{"compound": "Sr₃RuO₆ (strontium ruthenium oxide)", "space_group": "C2/m, no. 12", "method": "LDA", "density of states within about 0.2 eV of the Fermi level [states/eV per atom]": 0.573}
{"compound": "Pd₂BiTe (palladium bismuth telluride)", "space_group": "P6̄m2, no. 187", "system": "+2.4% [11̄00] uniaxial strain, lateral dimensions fixed", "method": "HISS", "calculated band gap [eV]": 0.00}
{"compound": "Pb₂Sn₃O₈ (lead tin oxide)", "space_group": "C2/m, no. 12", "method": "r2SCAN", "elastic Debye temperature [K]": 280.2}
{"compound": "NiCuAl₂ intermetallic", "space_group": "P4/mmm, no. 123", "method": "PBEsol", "density [g/cm³]": 5.962, "mean distance to the nearest neighbour [Å]": 2.498, "lattice constant a [Å]": 2.882, "lattice constant c [Å]": 5.908, "mean distance from the Ni site to its 14 nearest neighbours [Å]": 2.661}
{"compound": "YAgSn", "space_group": "P63mc", "method": "r2SCAN", "lattice constant a [Å]": 4.706, "lattice constant c [Å]": 7.447, "density [g/cm³]": 7.336, "mean distance to the nearest neighbour [Å]": 2.888, "shortest distance from Y to its first shell of neighbours [Å]": 3.047, "longest distance from Y to its first shell of neighbours [Å]": 3.723, "measured": "a = 4.683, c = 7.372 Å (polycrystal, X-ray diffraction)"}
{"compound": "MoCo₄Al₅ intermetallic", "space_group": "P4/mmm, no. 123", "method": "PBEsol", "bulk modulus [GPa]": 192}
{"compound": "MoB", "space_group": "I41/amd", "method": "AM05", "density of states within about 0.2 eV of the Fermi level [states/eV per atom]": 0.333}
{"compound": "YCr₂Ga₂ intermetallic", "space_group": "I4/mmm, no. 139", "method": "PET-OMat-S (machine-learned potential)", "lowest optical phonon at the zone centre (negative if imaginary) [cm⁻¹]": -26.52}
{"compound": "tetragonal BaTiO3", "space_group": "P4mm", "system": "-1.2% uniaxial strain along [110]", "method": "rigid-ion Morse (force field)", "remark": "doubtful", "energy relative to the unstrained cell [meV/atom]": 1.380, "uniaxial stress, positive in tension [GPa]": -2.864}
{"compound": "CuAlTe2", "space_group": "R3m", "method": "GAM", "reflectance at 589 nm [%]": 30.29, "refractive index at 589 nm": 3.349, "extinction coefficient at 589 nm": 0.548, "refractive index at 193 nm": 1.400, "extinction coefficient at 193 nm": 2.151, "measured": "CuAlTe2 (chalcopyrite, I-42d): refractive index 3.3"}
{"compound": "Mg2Pb3S3Se2", "space_group": "R-3m", "method": "PBEsol", "formation energy [eV/atom]": -0.83}
{"compound": "InSe", "space_group": "I4/mmm", "system": "+1% biaxial strain in the (001) plane, other dimensions held", "method": "HSE06", "remark": "doubtful", "calculated smallest direct gap [eV]": 1.555, "measured": "unstrained InSe (rhombohedral, R3m): smallest direct gap 1.35 eV"}
{"compound": "AsBa₄Br₂Sb", "space_group": "I4̄m2, no. 119", "method": "r2SCAN", "volume [Å³/atom]": 40.6}
{"compound": "MoSTe", "space_group": "P3m1, no. 156", "method": "rev-vdW-DF2", "density of states within about 0.2 eV of the Fermi level [states/eV per atom]": 0.395}
{"compound": "Hg₂SSe₃Zn₂", "space_group": "Pm, no. 6", "method": "r2SCAN", "onset of strong absorption (10 per μm) [eV]": 2.075, "reflectance at 589 nm [%]": 27.10, "refractive index at 589 nm": 3.084, "extinction coefficient at 589 nm": 0.494, "refractive index at 193 nm": 1.944, "extinction coefficient at 193 nm": 1.732}
{"compound": "AgMnTiS₄ (silver manganese titanium sulfide)", "space_group": "Imma, no. 74", "method": "r2SCAN", "lattice constant a [Å]": 7.073, "lattice constant b [Å]": 7.193, "lattice constant c [Å]": 10.78, "density [g/cm³]": 4.106, "mean distance to the nearest neighbour [Å]": 2.414, "shortest distance from Mn to its first shell of neighbours [Å]": 2.398}